{"compound": "CrMn3RbO8", "space_group": "No. 164", "method": "r2SCAN+rVV10", "net magnetic moment [μB/atom]": 0.00}
{"compound": "KY(CO3)2", "space_group": "P-6", "method": "r2SCANh", "net magnetic moment [μB/atom]": 0.00}
{"compound": "NaBiHf2O6", "space_group": "Pmc21", "method": "r2SCAN", "formation energy [eV/atom]": -2.88}
{"compound": "Ti2CaO5", "space_group": "No. 12", "method": "r2SCAN", "formation energy [eV/atom]": -3.38}
{"compound": "HfO2", "space_group": "No. 15", "experiment": "HfO2 (monoclinic, P21/c): smallest direct gap = 5.61 eV (powder, 300 K, diffuse reflectance); HfO2 (phase not stated): density = 10.2 g/cm³", "method": "HSE06", "calculated least direct gap [eV]": 6.07, "density [g/cm³]": 10.15}
{"compound": "wulfenite (PbMoO4)", "space_group": "I41/a", "experiment": "volume = 14.88 Å³/atom (diffraction)", "method": "PBEsol, at 300 K with vibrations", "volume at 300 K with vibrations by PBEsol [Å³ per atom]": 14.98}
{"compound": "K2NiSb2", "space_group": "Cmcm", "method": "PBE", "volume [Å³/atom]": 32.2}
{"compound": "MgLiF3", "space_group": "No. 148", "method": "r2SCAN", "volume [Å³/atom]": 10.0}
{"compound": "Rh3Mn2Ge", "space_group": "No. 164", "method": "r2SCAN", "largest atomic moment [μB]": 3.87, "magnetisation [T]": 1.29, "size of the spin polarisation at Fermi level [%]": 46, "lead of parallel spins over the best other order [meV per magnetic atom]": 37}
{"compound": "MgC2", "space_group": "No. 136", "method": "r2SCAN", "volume [Å³/atom]": 12.7}
{"compound": "MnCuSI", "space_group": "No. 24", "method": "HSE06", "formation energy [eV/atom]": -0.72}
{"compound": "CrF3", "space_group": "No. 70", "experiment": "CrF3 (R-3c): formation enthalpy = -1174 kJ/mol (298 K)", "method": "r2SCAN+U", "formation energy [eV/atom]": -2.98}
{"compound": "LiBO2", "space_group": "P21/c", "method": "HSE06", "bulk modulus in HSE06 [GPa]": 61, "shear modulus in HSE06 [GPa]": 31, "Young's modulus in HSE06 [GPa]": 80}
{"compound": "BiPd2Gd5", "space_group": "No. 140", "method": "r2SCAN", "formation energy [eV/atom]": -0.71}
{"compound": "CaS2O6", "space_group": "No. 148", "method": "r2SCAN", "density [g/cm³]": 2.23, "energy above competing phases [meV/atom]": 41, "cohesive energy [eV/atom]": 4.69}
{"compound": "Ag2MgLa", "space_group": "No. 225", "method": "r2SCAN", "formation energy [eV/atom]": -0.25}